DFT-PBE predicts that MgZnS2 [P-4m2, no. 115] has a lowest zone-center optical phonon frequency (negative if imaginary) of 103.3 cm-1. DFT-PBEsol gives TlAlO2 [Fd-3m, no. 227] a ρ_calc of 6.821 g/cm^3, an average nearest-neighbor distance ⟨d_NN⟩ of 2.129 Å, a lattice constant a of 8.005 Å and an average Tl-site bond length (20 nearest neighbors) of 3.378 Å. DFT-PBE predicts that PbZrO3 [Amm2, no. 38] (under biaxial strain of +1% in the (001) plane) has a lattice constant a of 4.207 Å, a cell length b of 5.986 Å, a c lattice constant of 6.025 Å, a ρ_calc of 7.584 g/cm^3, an average nearest-neighbor distance ⟨d_NN⟩ of 2.119 Å and a shortest Pb–neighbor distance in the first coordination shell of 2.375 Å. As measured, PbZrO3 (Amm2) has a = 4.134, b = 5.89, c = 5.897 Å (diffraction, on the paper's own axes). As measured, unstrained PbZrO3 (Pbam) has a density of 8.3 g/cm³. DFT-PBE gives Ga5AlN6 [Cm] (-1.2% biaxial strain in the (001) plane) a cell volume per atom of 11 Å³/atom. SevenNet-0 (machine-learned potential) predicts that TiBiFe2O6 [R3] (remark: not the ground state) has a lowest zone-center optical phonon frequency (negative if imaginary) of 102.6 cm-1. PET-OMAD-S (machine-learned potential) gives PtNiGeSi [Pm, no. 6] (pressure: 5 GPa) a cell volume per atom of 14 Å³/atom. DFT-r2SCAN gives TiTaSiGe [Pmmm, no. 47] (+2% biaxial strain in (001), no Poisson relaxation) a DOS near E_F (about ±0.2 eV) of 0.444 states/eV per atom, a ΔE vs. the undeformed cell of 11.73 meV/atom and a half-trace of the in-plane stress tensor (compression negative) of 5.877 GPa. DFT-PBE gives wurtzite MgTe [P6_3mc, no. 186] a lowest zone-center optical phonon frequency (negative if imaginary) of 39.32 cm-1 and an average ε_∞ of 5.481. DFT (LDA) gives Si2CGe [R3m, no. 160] a cell volume per atom of 15 Å³/atom. HSE06@PBE predicts that InGaAlN3 [P3m1] (+2.4% uniaxial strain along [0001]) has a theoretical direct band gap of 1.728 eV. rVV10 gives Li2AgSn [Fm-3m, no. 225] a formation enthalpy of -0.3 eV per atom. rigid-ion Morse (force field) predicts that LiNbO3-type MnSnO3 (remark: without LO-TO splitting) has a highest Γ-point phonon frequency of 799 cm-1. vdW-DF-cx predicts that V2S3Te [P3m1, no. 156] (remark: doubtful: it includes the strain energy of another functional's geometry) has a formation enthalpy of -0.9 eV per atom. GFN1-xTB (tight binding) predicts that BN [Fmm2, no. 42] (under biaxial strain of -3.6% in the (010) plane) has a lowest zone-center optical phonon frequency (negative if imaginary) of 571.9 cm-1. DFT-PBE predicts that Ge3Si3N8 [Cc, no. 9] (+3% biaxial strain in (010), no Poisson relaxation) has a m_e* of 0.32 mₑ. SevenNet-0+D3(BJ) (machine-learned potential) gives Cd4S2SeTe [P3m1, no. 156] a polycrystalline shear modulus in the Voigt-Reuss-Hill approximation of 10.98 GPa, an E_Hill of 30.68 GPa, a C11 of 64.01 GPa, a C12 of 43.69 GPa, a C13 of 38.83 GPa and a C33 of 76.05 GPa. rev-vdW-DF2 gives a 2D sheet of SnGeSeTe (uniaxial strain ε_xx = +1%, x ∥ shortest lattice vector) a theoretical direct band gap of 0.772 eV. DFT-PBEsol gives CaCoNiP2 [I-4m2, no. 119] a net spin moment of 0.1 Bohr magnetons per atom. DFT-HSE06 gives LuYO3 [P3m1] (on the lattice of LaYO3) a theoretical direct band gap of 4.868 eV. PET-OMat-S (machine-learned potential) predicts that TiO2-II [Pbcn, no. 60] has a compression modulus of 200 GPa. Experiment gives it a bulk modulus of 206 GPa (quasi-hydrostatic compression in a laser-heated diamond anvil cell). MACE-MPA-0 (machine-learned potential) gives Zr2TiNbC2Si2 [Pmm2, no. 25] (+1.6% biaxial strain in (010), no Poisson relaxation) a ΔE vs. the undeformed cell of 6.336 meV/atom and a half-trace of the in-plane stress tensor (compression negative) of 3.984 GPa. WC predicts that SnSiGeC [R3m] has a N(E_F) of 0.041 states/eV per atom. DFT-PBEsol gives Zr3HfS8 [P-4m2, no. 115] (remark: doubtful) a m_e* of 0.24 mₑ. r2SCAN+D3(BJ) predicts that H4SnN2F2 [C2/m, no. 12] (shear strain of +0.75% between the [001] and [010] directions) has a ΔE vs. the undeformed cell of 0.005 meV/atom and a shear component of the stress tensor of 0.058 GPa.